Computed values

Fe2InO4 (R-3m, #166), (0001) in-plane biaxial strain of +3% / PBEsol / a-axis length 3.469 angstrom / c-axis lattice parameter 24.52 angstrom / calculated density 5.663 g/cc / mean nearest-neighbor separation 2.017 angstrom / distance from iron to the closest atom in its first coordination shell 1.968 angstrom / d_max from Fe to its first coordination shell 2.111 angstrom; vs measured: unstrained Fe2InO4 ((1,1)-type, R-3m): a = 3.33 Å
Cu2ZnSiO4 (P-3m1, #164) / PBEsol / a-axis length 2.896 angstrom / c-axis lattice parameter 11.65 angstrom / calculated density 5.586 g/cc / mean nearest-neighbor separation 1.846 angstrom
wurtzite CdSe / r²SCAN / a-axis length 4.343 angstrom / c-axis lattice parameter 7.084 angstrom / calculated density 5.492 g/cc / mean nearest-neighbor separation 2.657 angstrom; vs measured: a = 4.309, c = 7.034 Å (hexagonal), density = 5.74 g/cm³ (300 K)
wurtzite CdS (P6_3mc, #186), pressure: 4 GPa / PBE / a-axis length 4.106 angstrom / c-axis lattice parameter 6.688 angstrom / calculated density 4.913 g/cc / mean nearest-neighbor separation 2.511 angstrom / distance from cadmium to the closest atom in its first coordination shell 2.511 angstrom / d_max from Cd to its first coordination shell 2.516 angstrom; vs measured: CdS (greenockite, P63mc) at ambient pressure: density = 4.9 g/cm³ (298 K, specific gravity); CdS (hexagonal, P63mc) at ambient pressure: a = 4.136, c = 6.713 Å
HfSn3S8 (P-4m2, #115), pressure: 6 GPa / r2SCAN+D3(BJ) / a-axis length 4.208 angstrom / c-axis lattice parameter 13.86 angstrom / calculated density 5.350 g/cc / mean nearest-neighbor separation 2.442 angstrom / distance from hafnium to the closest atom in its first coordination shell 2.411 angstrom / d_max from Hf to its first coordination shell 2.411 angstrom
Sc2S2Se (I-4m2, #119) / LDA / a-axis length 3.775 angstrom / c-axis lattice parameter 16.00 angstrom / calculated density 3.393 g/cc / mean nearest-neighbor separation 2.476 angstrom / distance from selenium to the closest atom in its first coordination shell 2.669 angstrom / d_max from Se to its first coordination shell 2.669 angstrom
TiSi3O8 (Cmmm) / PBEsol / a-axis length 6.026 angstrom / b-axis lattice constant 6.121 angstrom / c-axis lattice parameter 5.519 angstrom / calculated density 4.243 g/cc / mean nearest-neighbor separation 1.794 angstrom
Ta4NbN5 (Amm2) / PBEsol / a-axis length 2.868 angstrom / b-axis lattice constant 2.925 angstrom / c-axis lattice parameter 25.34 angstrom / calculated density 13.85 g/cc / mean nearest-neighbor separation 2.211 angstrom / distance from niobium to the closest atom in its first coordination shell 2.221 angstrom
Pb2HfSnO6 (P4/mmm, #123), pressure: 10 GPa / r²SCAN / a-axis length 4.041 angstrom / c-axis lattice parameter 8.028 angstrom / calculated density 10.23 g/cc / mean nearest-neighbor separation 2.175 angstrom / distance from hafnium to the closest atom in its first coordination shell 2.021 angstrom / d_max from Hf to its first coordination shell 2.021 angstrom
NaP2BiSe6 (P2_1, #4), (001) in-plane biaxial strain of -0.5% / PBE / a-axis length 7.013 angstrom / b-axis lattice constant 7.565 angstrom / c-axis lattice parameter 10.08 angstrom / calculated density 4.772 g/cc / mean nearest-neighbor separation 2.360 angstrom / distance from bismuth to the closest atom in its first coordination shell 2.878 angstrom
TaW6 (Fmmm, #69) / PBE / a-axis length 3.196 angstrom / b-axis lattice constant 4.531 angstrom / c-axis lattice parameter 31.63 angstrom / calculated density 18.62 g/cc / mean nearest-neighbor separation 2.748 angstrom / distance from tantalum to the closest atom in its first coordination shell 2.772 angstrom
thenardite-type Ag2SO4 / PBE+D3(BJ) / a-axis length 5.564 angstrom / b-axis lattice constant 11.12 angstrom / c-axis lattice parameter 12.50 angstrom / calculated density 5.354 g/cc / mean nearest-neighbor separation 1.739 angstrom; vs measured: a = 5.796, b = 10.224, c = 12.667 Å (diffraction, on the paper's own axes), density = 5.45 g/cm³ (orthorhombic, 302.4 K)
Fe3CoB4 (Pm, #6), uniaxial [010] strain of -3% / PBE / a-axis length 3.997 angstrom / b-axis lattice constant 2.881 angstrom / c-axis lattice parameter 5.452 angstrom / calculated density 7.133 g/cc / mean nearest-neighbor separation 1.944 angstrom / distance from cobalt to the closest atom in its first coordination shell 2.083 angstrom
WS3 (P-42_1m, #113), pressure: 1.5 GPa / rev-vdW-DF2 / a-axis length 10.96 angstrom / c-axis lattice parameter 3.656 angstrom / calculated density 4.239 g/cc / mean nearest-neighbor separation 2.176 angstrom / distance from sulfur to the closest atom in its first coordination shell 2.133 angstrom / d_max from S to its first coordination shell 2.307 angstrom
LiFeS2O8 (C2/m), at 2 GPa / PBEsol / a-axis length 7.799 angstrom / b-axis lattice constant 5.181 angstrom / c-axis lattice parameter 6.373 angstrom / calculated density 3.289 g/cc / mean nearest-neighbor separation 1.554 angstrom / distance from sulfur to the closest atom in its first coordination shell 1.437 angstrom
AgCd2FeTe4 (Cm) / PBE / a-axis length 15.05 angstrom / b-axis lattice constant 4.517 angstrom / c-axis lattice parameter 7.853 angstrom / calculated density 5.665 g/cc / mean nearest-neighbor separation 2.702 angstrom / angle between the a and c axes of the conventional cell 99.28 degrees
MgCdSn2O4 (Pm) / rev-vdW-DF2 / a-axis length 5.079 angstrom / b-axis lattice constant 3.554 angstrom / c-axis lattice parameter 7.652 angstrom / calculated density 5.408 g/cc / mean nearest-neighbor separation 2.087 angstrom / angle between the a and c axes of the conventional cell 103.1 degrees
SnSiGe2 (P6_3mc, #186) / PBEsol / a-axis length 4.123 angstrom / c-axis lattice parameter 13.55 angstrom / calculated density 4.861 g/cc / mean nearest-neighbor separation 2.479 angstrom / distance from germanium to the closest atom in its first coordination shell 2.426 angstrom / d_max from Ge to its first coordination shell 2.635 angstrom
inverse spinel MgGa2O4 (Imma), -0.8% uniaxial strain along [010] / r²SCAN / a-axis length 5.817 angstrom / b-axis lattice constant 5.851 angstrom / c-axis lattice parameter 8.273 angstrom / calculated density 5.372 g/cc / mean nearest-neighbor separation 1.905 angstrom / distance from gallium to the closest atom in its first coordination shell 1.851 angstrom; vs measured: unstrained MgGa2O4 (inverse spinel, Fd-3m): density = 5.33 g/cm³
HfZr3O8 (Amm2), +1.5% uniaxial strain along [100] / PBEsol / a-axis length 3.633 angstrom / b-axis lattice constant 7.092 angstrom / c-axis lattice parameter 10.32 angstrom / calculated density 7.247 g/cc / mean nearest-neighbor separation 2.070 angstrom / distance from hafnium to the closest atom in its first coordination shell 2.056 angstrom
InGaSSe (P3m1, #156) / PBE+D3(BJ) / a-axis length 3.814 angstrom / c-axis lattice parameter 16.10 angstrom / calculated density 4.840 g/cc / mean nearest-neighbor separation 2.505 angstrom
CdZnSSe (P3m1, #156), pressure: 2 GPa / PBEsol / a-axis length 3.962 angstrom / c-axis lattice parameter 6.669 angstrom / calculated density 5.291 g/cc / mean nearest-neighbor separation 2.411 angstrom / distance from cadmium to the closest atom in its first coordination shell 2.478 angstrom / d_max from Cd to its first coordination shell 2.553 angstrom
Ba2ZnBi2 (Ibam, #72), (010) in-plane biaxial strain of +1.5% / PBE / a-axis length 7.491 angstrom / b-axis lattice constant 14.43 angstrom / c-axis lattice parameter 7.303 angstrom / calculated density 6.378 g/cc / mean nearest-neighbor separation 3.120 angstrom / distance from zinc to the closest atom in its first coordination shell 2.909 angstrom; vs measured: Ba2ZnBi2 (Ibam): a = 7.28, b = 14.325, c = 7.089 Å (200 K, diffraction, on the paper's own axes)
Mo2NbN3 (P-6), +1.5% uniaxial strain along [0001] / r²SCAN / a-axis length 5.124 angstrom / c-axis lattice parameter 2.934 angstrom / calculated density 8.135 g/cc / mean nearest-neighbor separation 2.035 angstrom / distance from nitrogen to the closest atom in its first coordination shell 1.970 angstrom / d_max from N to its first coordination shell 2.171 angstrom